Computed values

Calculations on KTlCdHfS4 (I222) with WC yield a calculated lowest direct bandgap of 2.631 eV. With MS0, we obtain for MgBaSeSO₈ (R3) (external pressure of 10 GPa) a calculated lowest direct bandgap of 5.489 eV. Calculations on SeOF₂ (P2₁/m) with HSE12 yield a calculated lowest direct bandgap of 6.230 eV. With HSE06@PBE, we obtain for Mo₂W₂SSe₇ (P3m1) a calculated lowest direct bandgap of 1.202 eV. With GW (G0W0@r2SCAN), we obtain for Ti₂CaBaO₆ (Pmm2) (-1.2% (100) biaxial strain) a calculated lowest direct bandgap of 3.921 eV. With HSEsol, we obtain for ScLuLa₂O₆ (P6̄m2) a calculated lowest direct bandgap of 2.968 eV. Experiment gives Al0.8Ga0.2Sb (alloy, F-43m) a band gap of 1.49 eV (300 K, cast ingot, p-type 8.6e17 to 2.8e18 cm-3, optical). Calculations on GaAl₄Sb₅ (I4̄) with DD-r2SCANH yield a calculated lowest direct bandgap of 1.953 eV. With r2SCAN, we obtain for CuNaSe (Cmme) (remark: doubtful: it relaxed to a cell whose proportions differ from the given one's by over 8%) a calculated lowest direct bandgap of 2.291 eV. With HSE06, we obtain for Nb₂SbO₇F (Cmmm) (-1.5% (001) biaxial strain) a calculated lowest direct bandgap of 4.079 eV, a direction-averaged hole mass m_h (harmonic mean) of 1.995 m_e, a strain-induced change in total energy of 11.33 meV per atom and a mean biaxial stress (tension positive) of -10.06 GPa. Calculations on C₄H₁₀N₂S₄ (P2₁/c) (sheared by +4.5% between the [010] and [001] axes) with HSE06+D3(BJ) yield a calculated lowest direct bandgap of 1.567 eV and a direction-averaged hole mass m_h (harmonic mean) of 1.323 m_e. Calculations on CdGaInO₄ (R3m) (in the unit cell of InGaZnO₄) with HSE06 yield a calculated lowest direct bandgap of 2.704 eV. With PBEsol, we obtain for Na₃SF (Pm3̄m) a calculated lowest direct bandgap of 2.571 eV. With WC, we obtain for CaSiSeO₆ (P312) a calculated lowest direct bandgap of 3.447 eV. Calculations on CaBr2 (R-3m) with r2SCAN0 yield a calculated lowest direct bandgap of 6.908 eV. With DD-RSH-CAM, we obtain for C₃H₂₀N₄O₁₀ (Fmm2) (external pressure of 1 GPa) a calculated lowest direct bandgap of 9.986 eV. With DD-RSH-CAM, we obtain for HgAuCsTe₂ (Cmme) a calculated lowest direct bandgap of 2.136 eV. Experiment gives unstrained Ag3AsO4 (P-43n) a band gap of 1.6 eV (powder). Calculations on Ag₃AsO₄ (P4̄3n) (-1% (001) biaxial strain) with HSE06 (remark: doubtful) yield a calculated lowest direct bandgap of 1.292 eV. With HSE06+D3, we obtain for Bi₄RuI₂ (I4/m) a calculated lowest direct bandgap of 1.080 eV. Calculations on Zn₂Mg₃STe₄ (R3m) with PBEsol+D3(BJ) yield a calculated lowest direct bandgap of 0.907 eV. Calculations on Bi₃SbSTe₅ (R3m) with r2SCAN+D4 yield a calculated lowest direct bandgap of 0.638 eV. Calculations on CO₂-III with HISS yield a calculated lowest direct bandgap of 9.778 eV and a direction-averaged hole mass m_h (harmonic mean) of 2.879 m_e. Calculations on Ba2Cu2Cd2Te5 (P1) (at 1.5 GPa) with DD-RSH-CAM yield a calculated lowest direct bandgap of 1.985 eV. When unstrained Y2S3 (monoclinic, P21/m) is measured, the band gap is 2.58 eV. With r2SCAN, we obtain for Y₂S₃ (Fddd) (in the unit cell of Sc₂S₃) a calculated lowest direct bandgap of 1.398 eV. With HSE06, we obtain for Ga₄CdAs₄Se (R3m) a calculated lowest direct bandgap of 1.187 eV. With r2SCAN, we obtain for TiRb₂BrCl₅ (I4mm) (uniaxial strain ∥ [110]: +2.25%) a calculated lowest direct bandgap of 2.096 eV. Experiment gives C18H10Cl2O2S2 (P-1) an optical gap of 2.08 eV (295 K, optical spectroscopy). With r2SCAN+D3(BJ), we obtain for C₁₈H₁₀Cl₂O₂S₂ (P1̄) a calculated lowest direct bandgap of 1.433 eV. Experimentally, BeSe (zincblende, F-43m) at ambient pressure has a smallest direct gap of 5.5 eV (direct gap at zone centre). With GLLB-SC, we obtain for BeSe (P63/mmc) (at 8 GPa) a calculated lowest direct bandgap of 3.323 eV. With r2SCANh, we obtain for B₈N₂AsP₃Sb₂ (C2) a calculated lowest direct bandgap of 2.091 eV and a median optical transition energy of 6.204 eV. Calculations on NbTlK₂O₄ (I4̄2m) with HSE06 yield a calculated lowest direct bandgap of 4.920 eV. With PBEsol, we obtain for ZnAg₂SiSSe₃ (Cm) (-1.2% (001) biaxial strain) a calculated lowest direct bandgap of 0.744 eV. Calculations on C₂H₆Br₅SeTa (Cmc2₁) (external pressure of 4 GPa) with RS-DDH yield a calculated lowest direct bandgap of 3.147 eV. With GLLB-SC, we obtain for GeC (P3m1) (at 10 GPa) a calculated lowest direct bandgap of 4.422 eV.